CaPtGa (#62), uniaxial strain ε = +1% along [100] / DFT (r2SCAN) / first-shell Pt bond distance (max.): 2.646 Å / mean lateral strain ε_lat: -0.306 %
AuIn2Sb2 (#2), +1.5% biaxial strain in (001), no Poisson relaxation / DFT (PBEsol) / near-Fermi-level density of states (DOS, window half-width ≈ 0.2 eV): 0.409 states/eV per atom / E_strained − E_unstrained: 5.036 meV per atom / average of the two in-plane principal stresses (tension taken as positive): 2.037 GPa
In2Al4AsPSb4 (P3m1), +2.25% shear strain between [1-100] and [11-20] / DFT (PBE) / E_strained − E_unstrained: 1.027 meV per atom / shear stress: 0.557 GPa
HfZr (#221) / DFT (PBEsol) (remark: without LO-TO splitting) / maximum zone-center phonon frequency (no LO-TO splitting): 158 1/cm
RuCo3Si4 (#146), sheared by +5.4% between the [1-100] and [0001] axes / DFT (PBEsol) / mean NN distance: 2.296 Å / shortest Co–X distance (X in the first shell): 2.263 Å / first-shell Co bond distance (max.): 2.851 Å
TiTaC (#74), +2.25% isotropic strain within the (001) plane / DFT (PBEsol) / cell volume per atom: 13.2 Å³/atom
CuGaSe2 (#194), -3% isotropic strain within the (0001) plane / DFT (PBEsol) / strain perpendicular to the (0001) plane: 1.054 %
lonsdaleite (C) (P63/mmc), +2% biaxial strain in the (0001) plane / DFT (PBEsol) / cell volume per atom: 5.8 Å³/atom; vs observed: unstrained C (P63/mmc): volume = 5.56 Å³/atom (diffraction)
TbAg2Ga (#225) / DFT (PBE) / calculated energy band gap: 0.00 eV
MgTi2Co2 (#127) / DFT (PBE) / largest on-site spin moment: 0.000 μB
HfZr2TiSe8 (R3m) / DFT (r2SCAN) / near-Fermi-level density of states (DOS, window half-width ≈ 0.4 eV): 0.343 states/eV per atom
Li2Ag4ZnPb (#166), -3.6% biaxial strain in (0001), no Poisson relaxation / DFT (PBE) / mean NN distance: 2.678 Å / shortest Zn–X distance (X in the first shell): 2.611 Å / first-shell Zn bond distance (max.): 2.702 Å
KLuS2 (#166), at 2 GPa / DFT (r2SCAN) (remark: without LO-TO splitting) / maximum zone-center phonon frequency (no LO-TO splitting): 296 1/cm; vs observed: KLuS2 (R-3m) at ambient pressure: highest zone-centre phonon = 287 cm⁻¹ (single crystal, 300 K, Raman)
Ag4TeO5 (P-1) / DFT (PBEsol) (remark: doubtful: the result may have an error that comes from the set-up or the analysis) / d_avg (Ag site to first-shell neighbours): 2.550 Å
anatase HfO2 (I41/amd) / PBE0@PBE / calculated lowest direct bandgap: 7.240 eV; vs observed: HfO2 (phase not stated): smallest direct gap = 5.9 eV
ZnSe (#160), +0.5% isotropic strain within the (0001) plane / Stillinger-Weber (force field) / E_strained − E_unstrained: 0.396 meV per atom / average of the two in-plane principal stresses (tension taken as positive): 0.560 GPa
HfZrO4 (Pmmn), -0.8% biaxial strain in the (001) plane / HSE06@PBE / calculated energy band gap: 6.30 eV
VSn2S3Se3 (#156), uniaxial strain ε = -1.2% along [1-100] / PBE+D3(BJ) / unit-cell parameter a: 3.588 Å / length of lattice vector c: 17.55 Å / D_calc: 5.236 g/cm³ / mean NN distance: 2.559 Å / shortest S–X distance (X in the first shell): 2.555 Å / first-shell S bond distance (max.): 2.573 Å
Mg3As2 (#224), +0.8% isotropic strain within the (001) plane / DFT (r2SCAN) / cell volume per atom: 23.7 Å³/atom; vs observed: unstrained Mg3As2 (Pn-3m): volume = 22.70 Å³/atom (diffraction)
Sn2Si3 (#8), +1% isotropic strain within the (001) plane / DFT (r2SCAN) / unit-cell parameter a: 13.86 Å / cell parameter along the b axis: 4.183 Å / length of lattice vector c: 10.22 Å / D_calc: 4.149 g/cm³ / mean NN distance: 2.494 Å / shortest Si–X distance (X in the first shell): 2.389 Å
VO2 (#141) / revPBE / near-Fermi-level density of states (DOS, window half-width ≈ 0.2 eV): 0.664 states/eV per atom / spin polarization ratio near the Fermi energy: 99.48 % / largest on-site spin moment: 1.086 μB
Hf3ZrN4 (#166) / rSCAN / near-Fermi-level density of states (DOS, window half-width ≈ 0.2 eV): 0.286 states/eV per atom
MgTiO3 (#99) / DFT (PBEsol) / calculated lowest direct bandgap: 3.195 eV; vs observed: MgTiO3 (geikielite, R-3): band gap = 3.7 eV
ScGaP2O8 (#81), -2% isotropic strain within the (001) plane / DFT (r2SCAN) (remark: doubtful) / direction-averaged hole mass m_h (harmonic mean): 5.821 mₑ